Task: estimate the B3LYP result for monoclinic Ga3AlNAs3 (Pm) (+0.5% equibiaxial strain in (001)).
Answer: average volume per atom 20.2 Å^3/atom

Q: What does DFT (PBEsol) give for rhombohedral lanthanum palladium gallium silicide (LaPdGaSi) (R3m)?
A: The resistivity ρ at 300 K is 29.8 uOhm cm.

Q: What does DFT (r2SCAN) give for MgGeN2 (R-3m)?
A: The frequency of the lowest Γ-point optical mode (negative values denote imaginary frequencies) is 214.2 cm^-1, the average lattice thermal conductivity at room temperature is 20.99 W/(m K), the κph(300 K) perpendicular to the c axis is 23.29 W/(m K), the c-axis lattice thermal conductivity at room temperature is 16.38 W/(m K) and the average κL at room temperature (isotopically pure) is 22.25 W/(m K).

Task: estimate the DFT (r2SCAN) result for Cs2HgS2 (I4/mmm) (remark: without LO-TO splitting).
Answer: highest phonon wavenumber at q = 0 (without LO–TO splitting) 373 cm^-1

Q: What does PET-OMAD-S (machine-learned potential) give for tetragonal Au2CuPS4 (I-4) (remark: without LO-TO splitting)?
A: The highest phonon wavenumber at q = 0 (without LO–TO splitting) is 440 cm^-1.

Q: What does SevenNet-0 (machine-learned potential) give for trigonal Pd4CuIn intermetallic (P3m1)?
A: The formation energy from the elements is -0.02 eV per atom.

Q: What does DFT (r2SCAN) give for tetragonal rubidium zinc phosphide (RbZnP) (P4/nmm)?
A: The electron effective mass is 0.24 m0.

Q: What does DFT (PBEsol) give for AlB3N3P (Cm) (remark: doubtful)?
A: The reciprocal of the direction-averaged inverse hole effective mass is 0.393 m0.

Task: estimate the MACE-MPA-0 (machine-learned potential) result for cubic potassium yttrium ruthenium hydride (KYRuH6) (F-43m).
Answer: average volume per atom 10.8 Å^3/atom

Q: What does hybrid DFT (HSE06) give for CaAl2C2 (P-3m1)?
A: The calculated Eg^dir is 2.781 eV.

Q: What does hybrid DFT (HSE06) give for orthorhombic B4PAsSb2 (Pmm2) (at a pressure of 2 GPa)?
A: The length of lattice vector a is 3.469 Å, the b-axis lattice constant is 3.471 Å, the c-axis length is 9.873 Å, the crystallographic density Dx is 5.484 g/cc, the average nearest-neighbor distance is 2.105 Å and the shortest P nearest-neighbour distance is 2.029 Å.

Task: estimate the SCAN0 result for orthorhombic Cd2ZnS2Te (Imm2).
Answer: calculated Eg^dir 2.243 eV

Q: What does SevenNet-0+D3(BJ) (machine-learned potential) give for monoclinic SrZn2Cl5F (Cm)?
A: The highest phonon frequency at q = 0 for the cell used in the calculation is 369.2 cm^-1.

Task: estimate the MACE-MPA-0 (machine-learned potential) result for rhombohedral mercury zinc selenide (Hg3ZnSe4) (R3m) (+1% equibiaxial strain in (11-20)).
Answer: average volume per atom 29.4 Å^3/atom

Task: estimate the DFT (PBEsol) result for CaC2-type SrC2 (remark: without LO-TO splitting).
Answer: highest phonon wavenumber at q = 0 (without LO–TO splitting) 1861 cm^-1
Experimentally, it has a highest zone-centre phonon of 1847 cm⁻¹ (powder, Raman).

Task: estimate the MS-PBEl result for Mg2Pt3As (R-3m).
Answer: electronic DOS in a window of about ±0.2 eV centered on the Fermi energy 0.307 states/eV per atom

Task: estimate the WC result for trigonal strontium cadmium fluoride (SrCd2F6) (P-31m).
Answer: reciprocal of the direction-averaged inverse hole effective mass 3.583 m0, isotropic shear modulus μ (Hill approximation) 21.55 GPa, Hill-averaged Young's modulus 58.47 GPa, C11 110.9 GPa, C12 70.13 GPa and C13 59.79 GPa

Task: estimate the r2SCAN+SOC result for CdHgSTe (Pmm2).
Answer: formation energy from the elements -0.46 eV per atom

Q: What does AM05 give for trigonal Al2BP3 (P3m1) (-1% equibiaxial strain in (0001))?
A: The calculated Eg^dir is 1.383 eV.

Q: What does DFT (PBEsol) give for tetragonal Pt2Al3 intermetallic (I4/mmm)?
A: The frequency of the lowest Γ-point optical mode (negative values denote imaginary frequencies) is 79.88 cm^-1.

Task: estimate the LAK result for cubic Cd4SeO3 (P-43m).
Answer: ΔH_mix relative to CdSe (F-43m) and CdO (F-43m) 86.90 meV atom⁻¹

Task: estimate the DFT (r2SCAN) result for In3GaSb2 (P-3m1).
Answer: crystallographic density Dx 6.959 g/cc, average nearest-neighbor distance 3.117 Å, length of lattice vector a 5.309 Å, c-axis length 6.429 Å, mean bond length at the In site for 11-fold coordination 3.349 Å and mean bond length at the Ga site for 11-fold coordination 3.390 Å

Q: What does PBE0 give for hexagonal Al4SiC4 (P6_3mc) (+2% uniaxial strain parallel to [1-100])?
A: The frequency of the lowest Γ-point optical mode (negative values denote imaginary frequencies) is 84.84 cm^-1.

Q: What does PET-OMAD-S (machine-learned potential) give for rhombohedral GaAl5N5P (R3)?
A: The bulk modulus B0 is 161 GPa.